Computed values

The (110) surface of YAlC [Cmcm] (6.5 Å film) was studied in GGA-PBEsol, where its DOS within ~0.2 eV of EF equals 0.400 states/eV per atom.
Within GGA-PBEsol, the TaRu3Al2 (110) surface [No. 123] (6.5 Å thick film) (remark: doubtful) is found to have a DOS within ~0.2 eV of EF of 0.994 states/eV per atom.
A (10-10) film of CoSn (about 10 Å thick) was studied in r²SCAN, where its DOS within ~0.2 eV of EF equals 1.026 states/eV per atom.
When CePd2In (P63/mmc) is measured, the ordered moment is 0.11 μB (for Ce, In NMR and NQR in the antiferromagnetic state). CePd2In [P63/mmc] was studied in HSE12s (remark: doubtful: the run may have ended in a false, metastable or unconverged electronic or spin state), where its DOS within ~0.2 eV of EF equals 1.213 states/eV per atom, its spin polarisation in the vicinity of the Fermi level equals 57.54 % and its maximum atom-resolved spin moment equals 0.631 Bohr magnetons.
CaPdCuZn [R3m] was studied in v2-sregTM, where its DOS within ~0.2 eV of EF equals 0.419 states/eV per atom and its ⟨vF⟩ equals 7.606 10⁵ m/s.
Within r2SCAN+SOC, the RhCu4Zn5 (110) surface [No. 123] (6.3 Å thick film) is found to have a DOS within ~0.2 eV of EF of 0.348 states/eV per atom.
Within r²SCAN, the (101) surface of Y2Rh2Au [P4/mbm] (10.1 Å film) is found to have a DOS within ~0.2 eV of EF of 0.483 states/eV per atom.
the Pt2Pd8Bi (100) surface [No. 12] (6.9 Å thick film) was studied in LDA, where its DOS within ~0.2 eV of EF equals 1.390 states/eV per atom.
Within HSE, Y2NiIn [No. 123] is found to have a DOS within ~0.2 eV of EF of 0.401 states/eV per atom.
Within HISS, the CoAuIn3 (11-20) surface [No. 156] (4.5 Å thick film) is found to have a DOS within ~0.2 eV of EF of 0.353 states/eV per atom.
Within r2SCAN+SOC, the Au6AgSn8 (0001) surface [No. 148] (12.5 Å thick film) is found to have a DOS within ~0.2 eV of EF of 0.438 states/eV per atom.
AuAgCuIn [No. 156] was studied in GGA-PBEsol, where its DOS within ~0.2 eV of EF equals 0.288 states/eV per atom, its Voigt–Reuss–Hill shear modulus equals 27.08 GPa, its Hill-averaged Young's modulus equals 75.14 GPa, its c11 equals 132.0 GPa, its c12 equals 97.37 GPa and its c13 equals 93.19 GPa.
Within TASK, the NiHfAs2 (001) surface [No. 62] (13.0 Å thick film) is found to have a DOS within ~0.2 eV of EF of 0.505 states/eV per atom.
Within vdW-DF3-opt1, the Ti4GaGeN2 (11-20) surface [No. 187] (6.0 Å thick film) is found to have a DOS within ~0.2 eV of EF of 0.638 states/eV per atom.
the CoPd5 (100) surface [No. 65] (3.8 Å thick film) was studied in HSE, where its DOS within ~0.2 eV of EF equals 0.350 states/eV per atom, its spin polarisation in the vicinity of the Fermi level equals -47.26 % and its maximum atom-resolved spin moment equals 2.575 Bohr magnetons.
Within GGA-PBEsol, a film with its surfaces parallel to the (0001) planes of Pt3Ag2 (around 12 Å in thickness) is found to have a DOS within ~0.2 eV of EF of 0.658 states/eV per atom.
Within HSE12s, the (110) surface of MgAg2Cu [Fm-3m] (8.9 Å film) is found to have a DOS within ~0.2 eV of EF of 0.338 states/eV per atom.
Within HISS, MgSc3Ru2 [No. 123] (remark: doubtful) is found to have a DOS within ~0.2 eV of EF of 0.507 states/eV per atom.
A film with its surfaces parallel to the (001) planes of CaCrO3 (around 8 Å in thickness) was studied in r²SCAN (remark: not the ground state), where its DOS within ~0.2 eV of EF equals 0.358 states/eV per atom, its spin polarisation in the vicinity of the Fermi level equals 100 % and its maximum atom-resolved spin moment equals 2.414 Bohr magnetons.
Sc4IrCo2 [No. 166] was studied in GGA-PBEsol, where its DOS within ~0.2 eV of EF equals 0.626 states/eV per atom, its Voigt–Reuss–Hill shear modulus equals 44.05 GPa, its Hill-averaged Young's modulus equals 116.7 GPa, its c11 equals 171.6 GPa, its c12 equals 81.11 GPa and its c13 equals 86.33 GPa.
Within HSEsol, the CuClI (100) surface [No. 2] (12.0 Å thick film) (remark: doubtful: the run may have ended in a false, metastable or unconverged electronic or spin state) is found to have a DOS within ~0.2 eV of EF of 0.696 states/eV per atom.
YCo2AlC [Cmcm] was studied in r2SCAN+rVV10, where its DOS within ~0.2 eV of EF equals 0.510 states/eV per atom.
the Mg3PdCu (100) surface [No. 63] (8.9 Å thick film) was studied in rev-vdW-DF2, where its DOS within ~0.2 eV of EF equals 0.423 states/eV per atom.
Within WC, the Ta5Mo4Pt (101) surface [No. 123] (12.6 Å thick film) (remark: doubtful: the cells may differ in a second way, such as a distortion that only some of them made, so their differences needn't come from the stated change) is found to have a DOS within ~0.2 eV of EF of 0.749 states/eV per atom.